Experimentally, SrGa2As2 (monoclinic, P2/m) has a density of 5.175 g/cm³ (200 K, X-ray density).
Task: estimate the r²SCAN result for SrGa$_{2}$As$_{2}$ (R$\bar{3}$m).
Answer: theoretical density 5.119 g/cm^3, nearest-neighbor distance averaged over all atoms 2.617 Å, a-axis lattice constant 4.061 Å, length of lattice vector c 25.68 Å and mean distance d$_{avg}$ of the 4 nearest atoms from the Ga site 2.515 Å

Q: What does r²SCAN give for NaAuTe2 (C2/m)?
A: The mean density of states in a window of roughly ±0.2 eV centred on E$_{F}$ is 0.154 states/eV per atom and the average electron speed at the Fermi level is 8.740 10⁵ m/s.

Q: What does mBJ give for TlHgN3O6 (R3)?
A: The calculated E$_{g}$ is 3.04 eV.

Task: estimate the vdW-DF3-opt1 result for ZnAl$_{2}$O$_{4}$ spinel (Fd$\bar{3}$m).
Answer: calculated E$_{g}$ 4.02 eV

Task: estimate the PBEsol result for CoPd$_{6}$Al (P4/mmm) (remark: not the ground state).
Answer: average volume per atom 14.0 Å³/atom

Task: estimate the GW (G0W0@HSE06) result for C$_{2}$H$_{4}$N$_{2}$O$_{2}$ (P2$_{1}$/c).
Answer: calculated E$_{g}$ 6.73 eV

Task: estimate the PBEsol result for Pb$_{2}$VO$_{4}$ (I4/mmm) (on the lattice of Ba2VO4).
Answer: magnetic moment 0.13 μB/atom

Q: What does r²SCAN give for CaBi$_{2}$O$_{6}$ (P$\bar{3}$1m) (+0.5% biaxial strain in the (10-10) plane)?
A: The energy difference ΔE with respect to the unstrained lattice is 0.190 meV per atom and the half-trace of the in-plane stress tensor (compression negative) is 0.673 GPa.

When Ta2Te3 (C2/m) is measured, b = 3.5, c = 12.237 Å (powder, Guinier X-ray diffraction, on the paper's own axes).
Q: What does r2SCAN+D3(BJ) give for Ta$_{2}$Te$_{3}$ (C2/m) (+0.5% biaxial strain in the (001) plane)?
A: The a-axis lattice constant is 14.67 Å, the unit-cell edge length b is 3.534 Å, the length of lattice vector c is 12.25 Å, the theoretical density is 9.321 g/cm^3, the nearest-neighbor distance averaged over all atoms is 2.800 Å and the shortest Te nearest-neighbour distance is 2.773 Å.

Task: estimate the vdW-DF-C09 result for CoNiCu$_{3}$Al$_{5}$ (P4mm).
Answer: mean density of states in a window of roughly ±0.2 eV centred on E$_{F}$ 0.281 states/eV per atom, spin polarization around the Fermi energy -11.82 % and maximum local spin moment 0.483 μB

Task: estimate the HSE06 result for Ca$_{6}$SSe$_{3}$Te$_{2}$ (C2/m).
Answer: mean distance d$_{avg}$ of the 6 nearest atoms from the Ca site 3.032 Å

Task: estimate the r2SCAN+rVV10 result for Pd$_{2}$Te$_{3}$ (R$\bar{3}$m).
Answer: heat of formation -0.31 eV atom⁻¹

Task: estimate the HSE06 result for HfTi$_{2}$Ga$_{4}$ (Immm) (at 8 GPa).
Answer: mean density of states in a window of roughly ±0.2 eV centred on E$_{F}$ 0.330 states/eV per atom

When unstrained PtCo (L1_0, P4/mmm) is measured, the saturation moment per atom is 0.95 μB (sample only partially ordered, neutron diffraction).
Q: What does BEEF-vdW give for PtCo (R$\bar{3}$m) (on the lattice of PtRu)?
A: The magnetic moment is 1.09 μB/atom.

Q: What does PBEsol give for La2Ir3RhGe4 (P-4m2) (remark: doubtful: the k-mesh, or the interpolation on it, may be too coarse)?
A: The mean density of states in a window of roughly ±0.2 eV centred on E$_{F}$ is 0.572 states/eV per atom.

Q: What does BEEF-vdW give for AgCu (P4/mmm)?
A: The average volume per atom is 15.5 Å³/atom.